First-principles data

compound  space group  system  functional  remark  result  experiment
ScAsS3  Pnma  As-on-Sc antisite, in the growth that favours it most  r2SCAN+rVV10 with HSE06 band edges  further charges may be stable; Its formation energy is below zero at every Fermi level, so either the crystal takes up this defect in bulk, or a competing phase that would limit it isn't listed  defect formation energy at mid-gap -0.13 eV  -
ThCr2Si2-type LaCo2P2  -  (001) surface plane, terminated by La over P  DFT-r2SCAN  -  electron work function 3.0 eV  -
monoclinic Ga2O3  -  Sn on the Ga site  DFT-HSE06  -  net magnetic moment of the defect with charge +1 0 μB  -
Cr0.083Sb1.917S3  Pnma  random solid solution  r2SCAN+rVV10  -  formation enthalpy -0.3 eV/atom  -
PdP2  C2/c  (110) surface plane, terminated by a half layer of P over Pd  DFT-r2SCAN  -  electron work function 4.5 eV  -
NaCl-type ScSe  -  neutral vacant Sc site, Sc-rich  DFT-r2SCAN  -  energy of formation 0.2 eV  -
IrV3O9  C2/c  native O interstitial  DD-RSH-CAM  further charges may be stable  acceptor ionization energy (0/−1) 0.91 eV; trap depth E_c − E_t (0/−1) 1.57 eV; trap level E_t − E_v (−1/−2) 0.95 eV; trap depth E_c − E_t (−1/−2) 1.52 eV  -
6H-BaFeO3  P63/mmc  -  r2SCAN+U  -  volume 13 Å³ per atom  BaFeO3 (R3m): volume = 13.08 Å³/atom (293 K, diffraction)